Computed values

With PBE, we obtain for cubic barium fluoride a mean atomic volume of 20.7 Å3/atom. Experiment gives it a volume of 19.86 Å³/atom (diffraction).

With PBE, we obtain for cubic aluminum nitride (F-43m, cubic) ((110) in-plane biaxial strain of -0.8%) a static dielectric constant of 8.5. As measured, AlN (F-43m) has a static permittivity of 8.07 (film, from the ellipsometric dielectric function).

With PBE, we obtain for MgNaAs (P4/nmm, tetragonal) ((001) in-plane biaxial strain of +1.2%) an out-of-plane strain ε⊥ for the (001) orientation of -0.742 %.

With PBE, we obtain for a sheet of CoNbS4 (+1.5% uniaxial strain along a shortest lattice vector, other dimensions held) an electron affinity χ of 5.23 eV.

With LDA, we obtain for PbSe (lead selenide) (Cmcm, orthorhombic) (remark: doubtful) a computed Eg^dir of 0.619 eV. Measurements on PbSe (rocksalt, Fm-3m) find a smallest direct gap of 0.29 eV (300 K, direct).

With r²SCAN+D3(BJ), we obtain for AlPS4 (aluminum thiophosphate) (I222, orthorhombic) a mean atomic volume of 24.1 Å3/atom. Measurements on AlPS4 (P222) find a volume of 23.99 Å³/atom (diffraction).

Calculations on a 2D form of GaInSSe with PBEsol (remark: doubtful) yield a VBM depth below vacuum of 5.73 eV.

With PBE, we obtain for Ag3KO2 (P-3m1, trigonal) a mean atomic volume of 23.9 Å3/atom.

Calculations on ZnAl6SiN8 (Pm) with PBE+D3 (remark: doubtful: it includes the strain energy of another functional's geometry) yield a formation energy per atom of -1.48 eV per atom.

Calculations on O3-sodium cobalt oxide with revPBE yield a mean atomic volume of 9.9 Å3/atom.

Calculations on GaInLu2O6 (P-6m2, hexagonal) with LDA (remark: doubtful: it includes the strain energy of another functional's geometry) yield a formation energy per atom of -3.06 eV per atom.

With MACE-MPA-0 (machine-learned potential), we obtain for SnHfCa2Te6 (P-3m1, trigonal) (3 GPa) a mean atomic volume of 30.6 Å3/atom.

Calculations on omega-tantalum with r2SCAN yield a mean density of states in a window of roughly ±0.2 eV centred on EF of 0.964 states/eV per atom and a mean carrier speed at the Fermi energy of 4.816 10⁵ m/s.

Calculations on cubic tungsten trioxide ((110) in-plane biaxial strain of -1%) with PBEsol yield a min. optical phonon freq. at Γ (imag. as negative) of -269.7 cm⁻¹.

Calculations on CdMgTe2 (P3m1, trigonal) with SevenNet-0 (machine-learned potential) yield a mean atomic volume of 35.4 Å3/atom.

With HSE06@PBE, we obtain for Ba2H3NSe6 (P-62m) a computed band gap Eg of 0.77 eV.

With PBEsol, we obtain for SnGe (I-4m2, tetragonal) a mean atomic volume of 28.6 Å3/atom.

Calculations on δ′-niobium nitride with PBE yield a mean density of states in a window of roughly ±0.2 eV centred on EF of 0.204 states/eV per atom, a mean carrier speed at the Fermi energy of 4.527 10⁵ m/s, a direction-averaged ωp of 3.294 eV, a bare in-plane plasma frequency ωp,ab of 3.072 eV, a c-axis Drude plasma frequency of 3.698 eV and a ⟨ρλ⟩ (orientational average) of 21.96 10⁻¹⁶ Ω m². Experimentally, NbN (Fm-3m) has a plasma energy of 10.6 eV (film, ellipsometry) and a plasma energy of 9.15 eV (film, Drude-Lorentz fit to a published dielectric function).

Calculations on Ni6LiP4 (P-6m2, hexagonal) with PBE yield a mean atomic volume of 11.9 Å3/atom.

With PBEsol+U, we obtain for Sn2Zn2P3As (C2, monoclinic) ((010) in-plane biaxial strain of +1%) a directionally averaged hole effective mass (harmonic mean) of 0.154 mₑ.

Calculations on TiZrGe2 (Pmmn, orthorhombic) with PBE yield a formation energy per atom of -0.54 eV per atom.

Calculations on Pd2SrAs2 (I4/mmm, tetragonal) with rSCAN yield a mean atomic volume of 19.9 Å3/atom.

Calculations on ZrTiO4 (I-4m2) (+1% biaxial strain in the (001) plane) with PBE yield a mean atomic volume of 13.3 Å3/atom.

Calculations on Ga2PAs (Cm, monoclinic) (uniaxially strained by -1.6% along [001]) with GLLB-SC yield a directionally averaged hole effective mass (harmonic mean) of 0.223 mₑ.

Calculations on SrPbTi2O6 (P4/mmm) with PBE yield a formation energy per atom of -2.72 eV per atom.

Calculations on Zn17La2 (R-3m, rhombohedral) with PET-OMat-S (machine-learned potential) yield a formation energy per atom of -0.27 eV per atom. When it is measured, the formation enthalpy is -473.2 kJ/mol, or -0.2581 eV/atom (powder, 298 K, solution calorimetry in liquid tin).

With PBEsol, we obtain for MnCoNi2 (Pmmm) (+0.5% biaxial strain in the (010) plane) a largest Ni–ligand distance in the first coordination shell of 2.538 Å and an out-of-plane strain ε⊥ for the (010) orientation of -0.525 %.

With PBE, we obtain for zinc-blende InP (F-43m) (+2.4% shear strain between [110] and [001]) a min. optical phonon freq. at Γ (imag. as negative) of 280.2 cm⁻¹.

With PBEsol, we obtain for Al2ScGaO6 (R3, rhombohedral) ((0001) in-plane biaxial strain of -1.5%) a directionally averaged hole effective mass (harmonic mean) of 1.610 mₑ, a total energy per atom referenced to zero strain of 6.909 meV per atom and a ⟨σ∥⟩ (tension positive) of -7.407 GPa.

With PBE0, we obtain for cubic strontium titanate (Pm-3m, cubic) (uniaxially strained by +2.4% along [111]) a computed Eg^dir of 4.224 eV. Experimentally, unstrained SrTiO3 (perovskite, Pm-3m) has a smallest direct gap of 3.75 eV (ellipsometry).

Calculations on Ti2N (dititanium nitride) (P-3m1, trigonal) with SevenNet-0 (machine-learned potential) (remark: doubtful: the cell is unstable against strain in DFT) yield an elastic stiffness c44 of 41.56 GPa, a polycrystalline Poisson's ratio ν (Hill average) of 0.277, a polycrystalline P-wave velocity of 6.628 km/s, an aggregate shear-wave velocity VS of 3.682 km/s and an elastic-constant Debye temperature TD of 527.6 K.

Calculations on SiO2 (I41/amd) with non-SCC DFTB (tight binding) yield a ΔE relative to P41212 of 311.1 meV per atom.